Calculated properties

According to GW (G0W0@LDA), 4H-SnS₂ has a computed VBM–CBM gap of 1.9 eV. In experiments on it, the band gap is 2.22 eV (4-layer polytype, optical absorption).

At the LDA level, BaAl₂ in No. 227 shows an average DOS within approximately ±0.2 eV of the Fermi level of 0.561 states/eV per atom.

At the revPBE level, SnSiC₂ in No. 186 ([11̄00]–[0001] shear strain: +3%) shows a computed lowest direct band-gap energy E_dir of 2.475 eV.

At the r²SCAN+rVV10 level, Ba2PbTi3O9 in P-3m1 shows an electron effective mass m* of 0.65 mₑ.

At the GFN1-xTB (tight binding) level, wurtzite GaN in P63mc (+1% biaxial strain in the (0001) plane) shows a lowest optical-branch frequency at the BZ center (negative for an imaginary mode) of 96.50 cm^-1.

According to PBE+D3(BJ), LiPNF in R3m has an electron effective mass m* of 0.58 mₑ.

According to rev-vdW-DF2, GaTe in No. 160 (remark: doubtful: the gap is so narrow that the bands may be crossed or inverted) has a computed lowest direct band-gap energy E_dir of 0.340 eV. Experiment gives GaTe (P63/mmc) a smallest direct gap of 1.45 eV (film, optical transmission).

According to PET-OMat-S (machine-learned potential), Ti₆NbN₇ in No. 166 (external pressure of 3 GPa) has an atomic volume of 10 Å3/atom.

According to PBEsol, Ga₃Al₂As₂Sb₃ in No. 44 has a longest center-to-vertex distance in the As coordination polyhedron of 2.515 Å.

According to SevenNet-l3i5 (machine-learned potential), MgAgZnSi in No. 216 has a lowest optical-branch frequency at the BZ center (negative for an imaginary mode) of 91.04 cm^-1.

According to LDA, CsCl-type CsAu in No. 221 (+2.4% [001] uniaxial strain) has a lowest optical-branch frequency at the BZ center (negative for an imaginary mode) of 66.96 cm^-1.

According to PBEsol, CuPt-ordered InGaSb₂ in No. 160 (external pressure of 2 GPa) has a unit-cell parameter a of 4.406 Å, a lattice constant c of 21.66 Å, a volumetric mass density of 5.855 g/cc, a mean nearest-neighbor separation of 2.659 Å, a min. Ga–1NN distance of 2.613 Å and a longest center-to-vertex distance in the Ga coordination polyhedron of 2.667 Å.